DFT results

PdAg in #70 | PBEsol+DMFT | highest long-lived on-site d-electron moment in the paramagnetic (PM) phase: 0.014 Bohr magnetons | largest instantaneous d-shell magnetic moment: 0.576 Bohr magnetons | quasiparticle mass renormalisation: 1.030
LiGaSeS in #24, -0.75% biaxial strain in the (001) plane | CHGNet 0.3.0 (machine-learned potential) | volume per atom: 22.3 A^3/atom
orthorhombic RuB2 | HSE12 | calculated bandgap energy: 0.00 eV [measured: band gap 0 eV (orthorhombic layered, puckered boron honeycomb, metallic, no gap)]
Al3PAs2 in #44 | MS2 | calculated minimum direct band gap: 1.937 eV
Ga4AlSb5 in #82 | PET-OMAD-S (machine-learned potential) | B0: 49 GPa
Mg4Ta2O9 in #176 | r2SCAN+D3(BJ)-ATM | volume per atom: 11.0 A^3/atom [measured: Mg4Ta2O9 (P-3c1): volume 10.82 Å³/atom (diffraction)]
RbLaO2 in #166, on the lattice of KLaO2 | HSE06 hybrid DFT | calculated bandgap energy: 4.70 eV
MgGa2HfO6 in #146, +1.2% uniaxial strain along [11-20] | r2SCANh+SOC | calculated minimum direct band gap: 5.254 eV
W7Cu in #12 | DFT (PBEsol) | frequency of the lowest Γ-point optical mode (negative values denote imaginary frequencies): 73.72 cm-1 | EPC constant λ: 0.323 | electron mean free path λ (300 K): 9.409 nm
InGaB4N6 in #8 | r2SCAN meta-GGA (remark: doubtful) | hole effective mass (harmonic mean over directions): 0.976 m₀
CdO in #176 | DFT-LDA (remark: doubtful: the gap is so narrow that the bands may be crossed or inverted) | calculated minimum direct band gap: 0.025 eV [measured: CdO (rocksalt, Fm-3m): smallest direct gap 2.3 eV (optical band gap)]
Li2Al2Se3Te in #5 | r2SCAN meta-GGA (remark: doubtful) | hole effective mass (harmonic mean over directions): 0.618 m₀
Zr3Nb2MoN6 in #156 | r2SCAN meta-GGA | DOS within ~0.4 eV of EF: 0.386 states/eV per atom
NbPd in P4/mmm | r2SCAN meta-GGA (remark: without LO-TO splitting) | highest-frequency Γ mode without LO–TO splitting: 200 cm-1
Co2NbSi2 in I4/mmm, +1.6% biaxial strain in the (100) plane | SevenNet-l3i5 (machine-learned potential) (remark: without LO-TO splitting) | highest-frequency Γ mode without LO–TO splitting: 554 cm-1
In2GaAlP4 in #8, -3.6% biaxial strain in the (100) plane | r2SCAN meta-GGA | ΔE vs. the undeformed cell: 32.79 meV per atom | direction-averaged in-plane stress σip (positive for tension): -6.652 GPa
Na2CsNbO4 in I-42m, -2% biaxial strain in the (001) plane | vdW-DF3-opt2 | calculated minimum direct band gap: 3.854 eV
NaBiHf2O6 in #44, +1% uniaxial strain along [001] | HISS+SOC | calculated minimum direct band gap: 4.825 eV | ΔE vs. the undeformed cell: 0.662 meV per atom | uniaxial stress σ (positive in tension): 1.693 GPa
chalcopyrite CuInS2 in #122, +1.5% biaxial strain in the (001) plane | HSEsol | calculated bandgap energy: 1.05 eV [measured: unstrained CuInS2 (I-42d): band gap 1.39 eV (powder, diffuse reflectance)]
MgZnO2 in I41/amd, at 7.5 GPa | PET-OMAD-S (machine-learned potential) | volume per atom: 9.2 A^3/atom
CsRb2AgF4 in #44 | r2SCAN meta-GGA | static relative permittivity: 7.2
Sc2AlN3 in #10 | PET-OMAD-S (machine-learned potential) | B0: 213 GPa
kesterite-type Cu2ZnSnSe4, +2% biaxial strain in the (001) plane | PET-MAD-S 1.6 (machine-learned potential) | mean phonon thermal conductivity κph at a temperature of 300 K: 4.784 W/m-K | κL (⊥ c, 300 K): 4.758 W/m-K | κL along the c axis at 300 K: 4.837 W/m-K | isotropic average of the lattice thermal conductivity tensor at 300 K in the absence of isotopic disorder: 4.825 W/m-K [measured: Cu2ZnSnSe4 (I-4): thermal conductivity 3.75 W/(m K) (at slightly above 300 K, on a pressed powder); unstrained Cu2ZnSnSe4 (I-4): thermal conductivity 3.2 W/(m K), thermal conductivity 3.3 W/(m K) (300 K)]
MoAl2Cu in #123 | HSE06 hybrid DFT | calculated bandgap energy: 0.00 eV